Simulation summary

Calculations on TaSiC2 (P63mc, hexagonal) with PET-MAD-S 1.6 (machine-learned potential) yield a V/N of 12.2 Å³/atom. With GGA-PBE, we obtain for Tm4Mn2FeC6 (C2/m, monoclinic) a formation energy from the elements of 0.22 eV per atom. Calculations on LiAgCl2 (Pmn21, orthorhombic) with GGA-PBE yield a formation energy from the elements of -1.17 eV per atom. With r²SCAN, we obtain for ordered Ge0.8Si0.2 (R-3m, rhombohedral) a V/N of 22.2 Å³/atom. With GGA-PBEsol, we obtain for Zn4S2SeTe (P3m1, trigonal) a formation energy from the elements of -0.62 eV per atom. With GGA-PBEsol, we obtain for ordered Ge0.25Si0.75 (R3m, rhombohedral) (-1.5% (0001) biaxial strain) (remark: without LO-TO splitting) a maximum zone-center phonon frequency (no LO-TO splitting) of 506 cm-1. Experiment gives Ge0.25Si0.75 (diamond-type random alloy, Fd-3m) a highest zone-centre phonon of 502 cm⁻¹ (film, 300 K, Raman scattering). Calculations on MnNiAsBr (P3m1, trigonal) (at 16 GPa) with PET-OMat-S (machine-learned potential) yield a V/N of 14.7 Å³/atom. Calculations on K2TaNbO6 (R3m, rhombohedral) with r²SCAN yield an electron band mass of 0.43 m_0. Calculations on PtCoB2 (I-4m2) with CHGNet 0.3.0 (machine-learned potential) yield a V/N of 9.5 Å³/atom. With GGA-PBE, we obtain for SrCu4CTe (R3m) an electronic DOS in a window of about ±0.2 eV centered on the Fermi energy of 0.345 states/eV per atom. With PET-MAD-S 1.6 (machine-learned potential), we obtain for Tl3AsSe3 (R3m, rhombohedral) a V/N of 30.5 Å³/atom. In experiments on it, the volume is 28.50 Å³/atom (diffraction). Calculations on ordered GaTe0.5Se0.5 (P3m1, trigonal) with GW (G0W0 from PBE) yield a calculated electronic band gap of 0.95 eV. In the lab, GaTe0.5Se0.5 (alloy, monoclinic, C2/m) shows a band gap of 1.8 eV (nanostructure, photoluminescence). Calculations on GaAlO3 (R-3, rhombohedral) (+1.5% (0001) biaxial strain, out-of-plane dimension fixed) with GGA-PBEsol yield a calculated min. direct gap of 3.376 eV. Experiment gives GaAlO3 (alloy, R-3c) a band gap of 6.45 eV (film, XPS energy-loss onset). With HSEsol, we obtain for CuPt-ordered GaP0.5As0.5 a calculated min. direct gap of 1.847 eV. Experimentally, GaP0.5As0.5 (alloy, F-43m) has a smallest direct gap of 2.04 eV (polycrystal, 1e+17 carriers per cm³, 300 K, electroreflectance). With GGA-PBEsol, we obtain for In3AsSb2 (Imm2, orthorhombic) (+2.25% (001) biaxial strain) a frequency of the lowest Γ-point optical mode (negative values denote imaginary frequencies) of 41.17 cm-1. With MACE-MPA-0 (machine-learned potential), we obtain for AlScTa2O8 (I-4, tetragonal) a formation energy from the elements of -3.15 eV per atom.